DFT results

- orthorhombic Ca2 Cu1 O3 (Immm, No. 71), +1% [001] uniaxial strain: HSE (remark: without LO-TO splitting) highest phonon wavenumber at q = 0 (without LO–TO splitting) 663 cm-1 [measured: unstrained Ca2 Cu1 O3 (Immm): highest zone-centre phonon = 670 cm⁻¹ (powder, FTIR transmission)]
- tetragonal Mn2 Sn1 (I4/mmm, No. 139): PET-OMat-S (machine-learned potential) (remark: without LO-TO splitting) highest phonon wavenumber at q = 0 (without LO–TO splitting) 214 cm-1
- W2RuNi (P4/mmm): HSE (remark: without LO-TO splitting) highest phonon wavenumber at q = 0 (without LO–TO splitting) 250 cm-1
- cubic F1 O4 S1 Tl3 (P-43m, No. 215): SevenNet-l3i5 (machine-learned potential) (remark: without LO-TO splitting) highest phonon wavenumber at q = 0 (without LO–TO splitting) 946 cm-1
- monoclinic Sb1 Se1 Te1 (C2/m, No. 12): PET-OMAD-S (machine-learned potential) (remark: without LO-TO splitting) highest phonon wavenumber at q = 0 (without LO–TO splitting) 205 cm-1
- tetragonal Al1 Ca1 Mg1 (P4/nmm, No. 129), under 2 GPa: HSE (remark: without LO-TO splitting) highest phonon wavenumber at q = 0 (without LO–TO splitting) 277 cm-1
- tetragonal Ge2 Nb1 O8 Y1 (I-4m2, No. 119): PET-OMat-S (machine-learned potential) (remark: without LO-TO splitting) highest phonon wavenumber at q = 0 (without LO–TO splitting) 844 cm-1
- B2 CoAl (Pm-3m), +1.2% shear strain between [110] and [001]: r²SCAN (remark: without LO-TO splitting) highest phonon wavenumber at q = 0 (without LO–TO splitting) 357 cm-1
- trigonal Al2 C3 Ta1 (P-3m1, No. 164), (10-10) in-plane biaxial strain of +2%, no out-of-plane cell relaxation: GGA-PBEsol (remark: without LO-TO splitting) highest phonon wavenumber at q = 0 (without LO–TO splitting) 646 cm-1
- monoclinic Br2 Cd1 F1 Tl1 (P2_1/m, No. 11): r2SCAN+rVV10 (remark: without LO-TO splitting) highest phonon wavenumber at q = 0 (without LO–TO splitting) 334 cm-1
- rhombohedral Cs3 Cu1 Rb2 Sb2 (R-3m, No. 166): GGA-PBEsol (remark: without LO-TO splitting) highest phonon wavenumber at q = 0 (without LO–TO splitting) 235 cm-1
- tetragonal Fe1 Ga5 Hf1 (P4/mmm, No. 123), -1.2% [100] uniaxial strain: GGA-PBEsol (remark: without LO-TO splitting) highest phonon wavenumber at q = 0 (without LO–TO splitting) 314 cm-1